Simulation summary

ramsdellite titanium(IV) oxide, -2.4% uniaxial strain along [001]
functional: hybrid DFT (HSE06)
volume: 11.2 Å³/atom
experiment: unstrained TiO2 (Pnma): volume 11.43 Å³/atom (diffraction)

Sr2BiI (space group Imma)
functional: DFT (r2SCAN)
volume: 40.5 Å³/atom

FeCo3Pd (space group P-1), P-1 order with 62% unlike pairs
functional: EAM (force field)
volume: 12.1 Å³/atom

Au3TaTe4 (space group P-42m), +1% biaxial strain in the (001) plane
functional: DFT (r2SCAN)
volume: 29.2 Å³/atom

Rb3SbBr6 (space group Fm-3m), at 1.5 GPa
functional: SevenNet-l3i5 (machine-learned potential)
volume: 40.6 Å³/atom

Mo2FeTe4 (space group P-1)
functional: hybrid DFT (HSE06)
volume: 24.6 Å³/atom

Hf2TiCrN4 (space group Imma)
functional: DFT (r2SCAN)
volume: 10.4 Å³/atom

sodalite-type Sr4Al6O12S
functional: SevenNet-l3i5 (machine-learned potential)
volume: 17.8 Å³/atom

MgSc2SnO (space group P4/mmm)
functional: mBEEF
volume: 19.6 Å³/atom

SnC (tin monocarbide) (space group P3m1)
functional: DFT (PBEsol)
volume: 15.9 Å³/atom

PbSi4 (space group Imm2)
functional: PET-OMAD-S (machine-learned potential)
volume: 23.2 Å³/atom

Mn2Rh3Sb (space group P-3m1), +1.5% biaxial strain in the (0001) plane
functional: DFT (r2SCAN)
volume: 15.3 Å³/atom